## YCo2Ni2B (C222)
GGA-PBEsol results
density ρ: 7.845 g/cm³
mean nearest-neighbour (NN) spacing: 2.215 angstrom
cell parameter a: 4.899 angstrom
b-axis length: 8.463 angstrom
unit-cell parameter c: 6.840 angstrom
mean bond length at the Ni site for 2-fold coordination: 2.224 angstrom

## tetragonal GaAlP2 (#115), zinc at the gallium position (Zn(Ga)), 1/8 substitution
PET-OMat-S+D3(BJ) (machine-learned potential) results
substitution energy E_sub: 0.78 eV

## alpha-SnO (#129), 2D sheet, 2L
LDA results
calculated energy band gap: 0.84 eV
measured: SnO (P4/nmm): optical gap 4.2 eV (nanostructure, 1 layer, electron energy-loss onset)

## rhombohedral SrMgSeTe(11-20) surface (#160), t_film = 6.5 Å
GGA-PBE results
ionization potential: 4.30 eV

## zinc-blende SiGe(110) surface, 9.8 Å layer with hydrogen surface passivation
GGA-PBE results
electron affinity (EA): 3.44 eV

## tetragonal PdZnAl4(100) surface (#97), t_film = 6.2 Å
GGA-PBE results
mean nearest-neighbour (NN) spacing: 2.554 angstrom
distance between the top and bottom atomic planes of the slab: 4.780 angstrom
shortest nearest-neighbor distance: 2.546 angstrom

## 4H-SnS2, 2D sheet, thickness 1 layer
HSE results
ionization potential: 7.38 eV
measured: SnS2 (P-3m1): ionisation energy 6.44 eV (single crystal, 300 K, slight surface contamination, possible band bending, XPS)

## monoclinic Si3Ge(010) surface (#9), 6.7 Å layer with hydrogen surface passivation
GGA-PBE results
electron affinity (EA): 3.70 eV

## Co2NiSi6 (I4/mmm), (100) surface, 7.6 Å film
r²SCAN+rVV10 results
WF: 5.14 eV

## rhombohedral RhCo3Si4 (#146), silver at the rhodium position (Ag(Rh)), biaxially strained by +1.6% in the (0001) plane ({111} in cubic notation), substituted fraction 1/4
GGA-PBE results
cell parameter a: 6.471 angstrom
unit-cell parameter c: 7.838 angstrom
average distance from the dopant site to its 13 nearest neighbors: 2.659 angstrom
relative change in volume per atom: 0.912 %

## BiSbTe3 (C2/m), sheet, 1 layer
PBE+D3(BJ) results
hole effective mass mh* harmonically averaged over directions: 0.260 m_0

## Pd3Pb2S2 (R-3m), As substituting for Pb (6-fold site), 25% As
GGA-PBEsol results
cell parameter a: 5.978 angstrom
unit-cell parameter c: 13.29 angstrom
average distance from the dopant site to its 6 nearest neighbors: 2.629 angstrom
relative change in volume per atom: -2.589 %